{"formula": "Ba₂LaPd₄Sn₃", "sg": "P-4m2", "xc": "r²SCAN", "lattice parameter a [Å]": 4.806, "unit-cell parameter c [Å]": 11.19}
{"formula": "GaAl3As4", "sg": "Cm", "case": "Ge substituting for Ga (site 1 of 2), 1 in 4", "xc": "r²SCAN", "lattice parameter a [Å]": 26.31, "cell parameter along the b axis [Å]": 4.027, "unit-cell parameter c [Å]": 6.971, "average distance from the impurity site to the 4 nearest atoms [Å]": 2.518, "relative change in volume per atom [%]": 0.578}
{"formula": "δ-Al₃Pd₂", "case": "zirconium incorporated on the aluminum sublattice (Zr(Al)) (6-fold site), doped with 5.56% zirconium", "xc": "r²SCAN", "lattice parameter a [Å]": 4.259, "unit-cell parameter c [Å]": 5.179, "average distance from the impurity site to the 6 nearest atoms [Å]": 2.655, "relative change in volume per atom [%]": 2.337}
{"formula": "Zn6S5Te", "sg": "R3", "xc": "r²SCAN", "lattice parameter a [Å]": 6.738, "unit-cell parameter c [Å]": 19.16}
{"formula": "Al₆Cu₃Ni₂Pt", "sg": "P4mm", "case": "silver incorporated on the nickel sublattice (Ag(Ni)) (site 1 of 2), substituted fraction x = 1/8", "xc": "r²SCAN", "lattice parameter a [Å]": 2.943, "unit-cell parameter c [Å]": 17.95, "average distance from the impurity site to the 14 nearest atoms [Å]": 2.743, "relative change in volume per atom [%]": 1.569}
{"formula": "O₄Sn₂Ti", "sg": "P4₂/mbc", "xc": "r²SCAN", "lattice parameter a [Å]": 8.541, "unit-cell parameter c [Å]": 5.935, "observed": "a = 8.492, c = 5.923 Å (X-ray diffraction)"}
{"formula": "Co2Ni2Ge3Si5", "sg": "Cm", "case": "Fe substituting for Co (next to 4 Ge and 4 Si), 25% Fe", "xc": "r²SCAN", "lattice parameter a [Å]": 12.84, "cell parameter along the b axis [Å]": 3.842, "unit-cell parameter c [Å]": 6.658, "average distance from the impurity site to the 8 nearest atoms [Å]": 2.348, "relative change in volume per atom [%]": 0.031}
{"formula": "MnN", "sg": "I4/m", "xc": "PBEsol", "lattice parameter a [Å]": 7.432, "unit-cell parameter c [Å]": 2.995, "crystallographic density Dx [g/cm^3]": 5.537, "mean nearest-neighbor separation [Å]": 1.796, "shortest interatomic distance [Å]": 1.796}
{"formula": "Al₃Ga₂N₄P", "sg": "R3m", "xc": "r²SCAN", "lattice parameter a [Å]": 3.252, "unit-cell parameter c [Å]": 40.67}
{"formula": "VPd9Sn2", "sg": "P4/mmm", "case": "Si substituting for Sn, 1 in 4", "xc": "r²SCAN", "lattice parameter a [Å]": 3.940, "unit-cell parameter c [Å]": 11.78, "average distance from the impurity site to the 12 nearest atoms [Å]": 2.764, "relative change in volume per atom [%]": -1.835}
{"formula": "Fr₄P₂Zn", "sg": "R-3m", "case": "selenium incorporated on the phosphorus sublattice (Se(P)), substituted fraction x = 1/8", "xc": "r²SCAN", "lattice parameter a [Å]": 6.342, "unit-cell parameter c [Å]": 28.08, "mean separation between the doped site and its nearest neighbour (NN) [Å]": 2.314, "relative change in volume per atom [%]": 2.607}
{"formula": "CrInO₆Sr₃", "sg": "R-3c", "case": "thallium incorporated on the indium sublattice (Tl(In)), substituted fraction x = 1/4", "xc": "r²SCAN", "remark": "not the ground state", "lattice parameter a [Å]": 9.688, "unit-cell parameter c [Å]": 11.24, "average distance from the impurity site to the 6 nearest atoms [Å]": 2.295, "relative change in volume per atom [%]": 0.655}
{"formula": "Hf₅Zn", "sg": "P4/mmm", "xc": "r²SCAN", "lattice parameter a [Å]": 3.182, "unit-cell parameter c [Å]": 12.44}
{"formula": "ZrNi5As", "sg": "P4/mmm", "xc": "r²SCAN", "lattice parameter a [Å]": 3.733, "unit-cell parameter c [Å]": 6.559}
{"formula": "Pd5Ni", "sg": "R32", "case": "Co substituting for Pd (next to 3 Ni and 9 Pd), 1 in 20", "xc": "r²SCAN", "lattice parameter a [Å]": 4.715, "unit-cell parameter c [Å]": 13.42, "average distance from the impurity site to the 12 nearest atoms [Å]": 2.678, "relative change in volume per atom [%]": -0.717}
{"formula": "C₅MoTi₂Zr₂", "sg": "R3m", "case": "lutetium incorporated on the zirconium sublattice (Lu(Zr)) (site 1 of 2), substituted fraction x = 1/8", "xc": "r²SCAN", "lattice parameter a [Å]": 3.174, "unit-cell parameter c [Å]": 38.95, "average distance from the impurity site to the 6 nearest atoms [Å]": 2.336, "relative change in volume per atom [%]": 0.299}
{"formula": "F₅Rb₂Sb", "sg": "Cmcm", "case": "germanium incorporated on the antimony sublattice (Ge(Sb)), substituted fraction x = 1/4", "xc": "HSE06", "lattice parameter a [Å]": 6.393, "cell parameter along the b axis [Å]": 14.37, "unit-cell parameter c [Å]": 6.812, "average distance from the impurity site to the 5 nearest atoms [Å]": 1.883, "relative change in volume per atom [%]": -2.614}
{"formula": "Ba₄SSe₃", "sg": "R-3m", "xc": "HSE06", "lattice parameter a [Å]": 4.650, "unit-cell parameter c [Å]": 45.59, "crystallographic density Dx [g/cm^3]": 4.774, "mean nearest-neighbor separation [Å]": 3.280, "shortest interatomic distance [Å]": 3.236}
{"formula": "CaZn2Ga3", "sg": "P6/mmm", "case": "Ni substituting for Zn, 1 in 12", "xc": "r²SCAN", "lattice parameter a [Å]": 5.562, "unit-cell parameter c [Å]": 4.097, "average distance from the impurity site to the 6 nearest atoms [Å]": 2.508, "relative change in volume per atom [%]": -1.613}
{"formula": "CsN₉Sr", "sg": "C2/c", "case": "carbon incorporated on the nitrogen sublattice (C(N)) (site 2 of 5), substituted fraction x = 1/36", "xc": "HSE06", "lattice parameter a [Å]": 9.361, "cell parameter along the b axis [Å]": 10.29, "unit-cell parameter c [Å]": 9.109, "mean separation between the doped site and its nearest neighbour (NN) [Å]": 1.205, "relative change in volume per atom [%]": 0.843}
{"formula": "CuNiSc", "sg": "Cmcm", "xc": "r²SCAN", "lattice parameter a [Å]": 3.936, "cell parameter along the b axis [Å]": 8.755, "unit-cell parameter c [Å]": 5.056, "crystallographic density Dx [g/cm^3]": 6.375, "mean nearest-neighbor separation [Å]": 2.503, "shortest interatomic distance [Å]": 2.464}
{"formula": "CaO₈P₂Ti", "sg": "C2/m", "case": "silicon incorporated on the phosphorus sublattice (Si(P)), substituted fraction x = 1/6", "xc": "HSE06", "lattice parameter a [Å]": 8.142, "cell parameter along the b axis [Å]": 5.246, "unit-cell parameter c [Å]": 6.958, "average distance from the impurity site to the 4 nearest atoms [Å]": 1.627, "relative change in volume per atom [%]": 0.420}
{"formula": "GeSn₃Sr₄", "sg": "Pmm2", "xc": "r²SCAN", "lattice parameter a [Å]": 4.454, "cell parameter along the b axis [Å]": 5.030, "unit-cell parameter c [Å]": 11.94, "crystallographic density Dx [g/cm^3]": 4.838, "mean nearest-neighbor separation [Å]": 3.143, "avg. distance from Ge to its 2 NNs [Å]": 2.832}
{"formula": "RhPtNi2Ge2", "sg": "P4mm", "case": "Al substituting for Ge (next to 4 Ni, 4 Pt and 1 Rh), 25% Al", "xc": "r²SCAN", "lattice parameter a [Å]": 3.567, "unit-cell parameter c [Å]": 6.215, "average distance from the impurity site to the 9 nearest atoms [Å]": 2.487, "relative change in volume per atom [%]": -0.543}